First-principles data

r2SCAN+D3(BJ) gives MgZn2O3 (No. 156) a volume per atom of 11.7 Å³/atom.
optB88-vdW+U gives Pu2O2S (No. 164) (+0.8% uniaxial strain along [0001]) a maximum spin magnetic moment on a single atom of 5.065 μ_B.
As measured, unstrained CdAl2Se4 (I-4) has a volume of 25.20 Å³/atom (diffraction). DFT-LDA predicts that thiogallate-type CdAl2Se4 (+1.6% biaxial strain in the (001) plane) has a volume per atom of 24.8 Å³/atom.
HSE06 hybrid DFT predicts that Mn2HfTeO8 (No. 65) (spins ferromagnetic) has a maximum spin magnetic moment on a single atom of 3.316 μ_B.
SevenNet-l3i5 (machine-learned potential) predicts that K2PbCd2Te4 (C2/m) (+2% uniaxial strain along [100]) has a volume per atom of 37.7 Å³/atom.
PET-OMat-S (machine-learned potential) predicts that AgLi8 (I4/mmm) (remark: without LO-TO splitting) has an ω_max(Γ) of 335 1/cm.
PET-OMat-S (machine-learned potential) gives NiWSb2 (No. 194) a B0 of 122 GPa.
GGA-PBEsol gives FeBiO4 (I41/a) (at 1.5 GPa) a volume per atom of 12.2 Å³/atom.
optPBE-vdW predicts that BaSrBi4O12 (No. 12) (-0.8% biaxial strain in the (001) plane) (remark: doubtful) has a harmonic mean of the directional hole effective masses of 4.118 m0.
DFT-LDA gives Nb2Sn3SSe9 (No. 156) a density of states within about 0.4 eV of the Fermi energy of 0.315 states/eV per atom.
r2SCAN meta-GGA gives W2Si (No. 162) (-1% biaxial strain in the (0001) plane) an a-axis length of 5.782 Å, a unit-cell parameter c of 5.467 Å, a theoretical density of 12.46 g/cm³, a mean nearest-neighbor separation of 2.438 Å, a d_min(W–first shell) of 2.421 Å and a largest W–ligand distance in the first coordination shell of 2.479 Å.
GAM gives InSbSe2 (No. 123) (remark: doubtful: the cell is unstable against strain in DFT) a GH of 11.91 GPa, a VRH-averaged elastic modulus E of 32.45 GPa, an elastic stiffness constant C11 of 48.83 GPa, an elastic stiffness constant C12 of 35.06 GPa, an elastic stiffness constant C13 of 33.41 GPa and an elastic stiffness constant C33 of 52.43 GPa.
MACE-MPA-0+D3(BJ) (machine-learned potential) predicts that Ba6HfTi3O14 (Amm2) has a formation energy from the elements of -3.30 eV per atom.
PET-OMAD-S (machine-learned potential) gives MgCdZn4S6 (P3m1) a GH of 25.86 GPa, a VRH-averaged elastic modulus E of 68.92 GPa, an elastic stiffness constant C11 of 104.0 GPa, an elastic stiffness constant C12 of 53.08 GPa, an elastic stiffness constant C13 of 43.75 GPa and an elastic stiffness constant C33 of 129.8 GPa.
ωB97X predicts that Cu3AgTiTe4 (No. 23) has a theoretical VBM–CBM gap of 5.43 eV.
PBE0 gives C7H6N4Se (No. 2) a theoretical VBM–CBM gap of 3.26 eV.
GFN1-xTB (tight binding) predicts that In6GaAlN8 (P3m1) (+2.4% biaxial strain in the (0001) plane) has an E_strain of 8.425 meV per atom and an average in-plane stress (tensile positive) of 3.417 GPa.
r2SCAN+D3(BJ) predicts that Cu2VSeO3 (No. 8) has a theoretical density of 5.045 g/cm³, a mean nearest-neighbor separation of 1.859 Å, an a-axis length of 6.416 Å, a lattice constant b of 6.911 Å, a unit-cell parameter c of 4.530 Å and a lattice parameter β (conventional cell) of 91.87 °.
PET-OMAD-S (machine-learned potential) predicts that ScNb3C2P2 (No. 156) (+0.5% uniaxial strain along [1-100]) has a volume per atom of 13.7 Å³/atom.
HSE12 gives Eu2Pd2Ag (C2/c) a volume per atom of 24.3 Å³/atom.
TM predicts that MnGe2 (No. 123) (spins alternating (100) planes) (remark: doubtful: it includes the strain energy of another functional's geometry) has a total energy relative to the ferromagnetically initialized calculation of 52.32 meV per Mn atom.
HSE06 hybrid DFT gives Zn4N (No. 221) (remark: doubtful: it includes the strain energy of another functional's geometry) a formation energy from the elements of 0.41 eV per atom.
r2SCAN meta-GGA predicts that CaMgSb (No. 139) has a volume per atom of 26.8 Å³/atom.
When unstrained PtNi3 (Cu3Au type, Pm-3m) is measured, the saturation moment per atom is 0.415 μB (0 K, ordered state). GGA-PBEsol gives L12 PtNi3 (+3% uniaxial strain along [110]) a net magnetization of 0.63 μB/atom.